Calculated properties

[DFT-HSE06] C10H14O4Pt [P-1], +1% (001) biaxial strain: CBM effective mass = 2.70 m_0
[DFT-PBEsol] MnIn3Mg2S8 [R-3m], at 0.5 GPa: magnetic moment per atom = 0.3 μB/atom
[DFT-r2SCAN] ordered Ta0.75Nb0.25Ru [I4/mmm], [110] axis strained uniaxially by +0.8%: calculated band gap Eg = 0.0 eV
[r2SCAN+D3(BJ)] ordered W0.5Mo0.5SSe [R3m]: formation energy from the elements = -0.8 eV/atom
[BLYP] InMn2WB4 [Pmmm]: DOS near EF (about ±0.2 eV) = 0.472 states/eV per atom, spin polarisation in the vicinity of the Fermi level = -10.60 %, maximum local spin moment = 1.297 μB
[PET-OMAD-S (machine-learned potential)] Ga5AlP3As3 [P3m1] (remark: without LO-TO splitting): highest phonon wavenumber at q = 0 (without LO–TO splitting) = 433 1/cm
[AM05] Sc3ZrPt2 [P4/mmm] (remark: doubtful: it includes the strain energy of another functional's geometry): formation energy from the elements = -0.8 eV/atom
[DFT-PBEsol] InV2 [Cmcm] (remark: doubtful: the cells may differ in a second way, such as a distortion that only some of them made, so their differences needn't come from the stated change): formation energy from the elements = 0.1 eV/atom
[PET-OMAD-S (machine-learned potential)] Be4RbAs3 [P4/mmm]: average volume per atom = 17 Å^3/atom
[PBEsol+D3(BJ)] CABB double perovskite, +3% (111) biaxial strain: calculated minimum vertical band gap = 2.086 eV [lab value: Cs2AgBiBr6 (Fm-3m): smallest direct gap = 2.5 eV (film, optical absorption)]
[SCAN] CaZrPb2O6 [F-43m]: formation energy from the elements = -2.2 eV/atom
[DFT-PBEsol] NbTa2Se4 [Pm]: average volume per atom = 21 Å^3/atom
[rVV10] C6Br8O4 [P-1], at 3 GPa: CBM effective mass = 3.13 m_0
[DFT-HSE06] AlCo6Mg5 [Immm] (remark: doubtful: the cell isn't fully relaxed): DOS near EF (about ±0.4 eV) = 0.286 states/eV per atom, spin polarisation in the vicinity of the Fermi level = -14.97 %, maximum local spin moment = 2.053 μB
[DFT-PBEsol] PtNi2 [P-3m1], lattice fixed to that of Ir2Pt: bulk modulus B0 = 95 GPa
[DFT-r2SCAN] AuAg2Pt3Mg6Ba3 [Fmm2]: average volume per atom = 24 Å^3/atom